First-principles data

PtSn<sub>2</sub>Se<sub>2</sub>S<sub>4</sub> [Cm, no. 8] by rev-vdW-DF2 -> E<sub>mix</sub> (ref. Sn<sub>2</sub>PtS<sub>6</sub> and Sn<sub>2</sub>PtSe<sub>6</sub>, both C2/m) 15.42 meV/atom
AlZn<sub>2</sub>Mg<sub>2</sub> [P4/mbm, no. 127] by PBEsol -> ΔE<sub>f</sub> -0.04 eV atom⁻¹
BaTeSe<sub>2</sub> [C2/c, no. 15], neutral Ba monovacancy (V<sub>Ba</sub>), 32 atoms per supercell, pure elements as reference by WC (remark: doubtful: it includes the strain energy of another functional's geometry) -> ΔE<sub>f</sub> 5.29 eV
Rb2LiTiCl6 [P-3m1] by HSE12s -> direction-averaged hole mass m<sub>h</sub> (harmonic mean) 3.303 m_e, highest spin moment of any atom 0.877 μ_B
NbHf<sub>4</sub>S<sub>10</sub> [C2/m, no. 12], 2D slab, 1 layer thick by r2SCAN+D3(BJ) -> calculated bandgap 0.00 eV
Y<sub>2</sub>MgO<sub>4</sub> [Imma, no. 74], Sr on the Y site (Sr<sub>Y</sub>) (6-fold site), site fraction 1/8 by AM05 (remark: doubtful: the moment doesn't fit the electron count, so bands are partly filled on this k-mesh) -> total spin moment m<sub>s</sub> of the cell 0.898 μ_B, highest spin moment of any atom 0.124 μ_B
HgCdS<sub>2</sub> [R3m, no. 160] by PET-OMAD-S (machine-learned potential) -> cell volume per atom 25.0 Å³ per atom
La<sub>8</sub>AsTe<sub>4</sub>S<sub>3</sub> [R-3m, no. 166], neutral As antisite on the S site (As<sub>S</sub>), 32 atoms per supercell, pure elements as reference by PBEsol -> ΔE<sub>f</sub> 1.20 eV
HgCd<sub>5</sub>S<sub>3</sub>Se<sub>3</sub> [P3m1, no. 156], Mn on the Cd site (Mn<sub>Cd</sub>) (site 1 of 5), site fraction 1/15 by MACE-MPA-0+D3(BJ) (machine-learned potential) -> substitution energy 0.07 eV
Al<sub>3</sub>Ni<sub>2</sub>CoZr<sub>3</sub> [P-62m, no. 189] by PET-OMat-S (machine-learned potential) -> ΔE<sub>f</sub> -0.62 eV atom⁻¹
Bi<sub>2</sub>Rh<sub>2</sub>Sr(010) surface [P2<sub>1</sub>/m, no. 11], 9.5 Å thin film by PET-OMat-S (machine-learned potential) (remark: doubtful: the cells may differ in a second way, such as a distortion that only some of them made, so their differences needn't come from the stated change) -> γ<sub>surf</sub> 0.58 J m⁻²
FeZr<sub>3</sub>Si<sub>3</sub> [C2/m, no. 12], Co on the Fe site (Co<sub>Fe</sub>), site fraction 1/6 by TM (remark: doubtful: it includes the strain energy of another functional's geometry) -> substitution energy -0.32 eV
Al<sub>4</sub>SbP<sub>3</sub> [P-43m, no. 215] by SOGGA11 -> cell volume per atom 22.4 Å³ per atom
AlIn<sub>5</sub>N<sub>3</sub>P<sub>3</sub> [P3m1, no. 156], neutral F interstitial (F<sub>i</sub>), calculated in a cell of 36 atoms by HSE06 -> density of states N(E) averaged over approximately E<sub>F</sub> ± 0.4 eV 0.103 states/eV per atom
Sn<sub>2</sub>Ta [P3<sub>1</sub>12, no. 151], neutral Sn monovacancy (V<sub>Sn</sub>), calculated in a cell of 27 atoms by HSE06 -> density of states N(E) averaged over approximately E<sub>F</sub> ± 0.4 eV 0.328 states/eV per atom
Sr5S4Se [C2/m] by r²SCAN -> ΔE<sub>f</sub> -2.46 eV atom⁻¹
SrPO3F [P21/c] by PBEsol (remark: without LO-TO splitting) -> highest optical phonon frequency at Γ 1171 cm⁻¹ [lab value: highest zone-centre phonon 1192 cm⁻¹ (powder, ATR infrared spectroscopy)]
Cd3ZnTe4 [I-42m] by PBEsol -> calculated max. energy gap near E<sub>F</sub> 0.751 eV, calculated energy separation between the highest filled and lowest empty states 0.751 eV
Sc<sub>3</sub>C(11-20) surface [R-3m, no. 166], 4.9 Å thin film by PBEsol -> calculated bandgap 0.00 eV
Sn<sub>8</sub>Ni<sub>4</sub>PtPd<sub>3</sub> [I4mm, no. 107] by PBEsol -> ΔE<sub>f</sub> -0.28 eV atom⁻¹
SrBaGe<sub>3</sub>(001) surface [Cmcm, no. 63], 10.5 Å thin film by HSE06 -> density of states N(E) averaged over approximately E<sub>F</sub> ± 0.2 eV 0.328 states/eV per atom
In<sub>3</sub>Au<sub>4</sub>Sb<sub>3</sub>(11-20) surface [P3m1, no. 156], 4.6 Å thin film by HSE06 -> calculated bandgap 0.00 eV
Sc6IrAg5 [Cmmm], (010) surface, 21.4 Å film by r2SCAN+D3(BJ)+SOC (remark: doubtful: it includes the strain energy of another functional's geometry) -> γ<sub>surf</sub> 1.50 J m⁻²
Nb<sub>5</sub>Ta<sub>3</sub>P<sub>8</sub> [P1, no. 1], neutral Ta monovacancy (V<sub>Ta</sub>) (site 1 of 2), calculated in a cell of 32 atoms by r²SCAN -> average outward relaxation of the first-neighbor shell around the defect -0.012 angstrom, maximum host-atom displacement Δr<sub>max</sub> 0.074 angstrom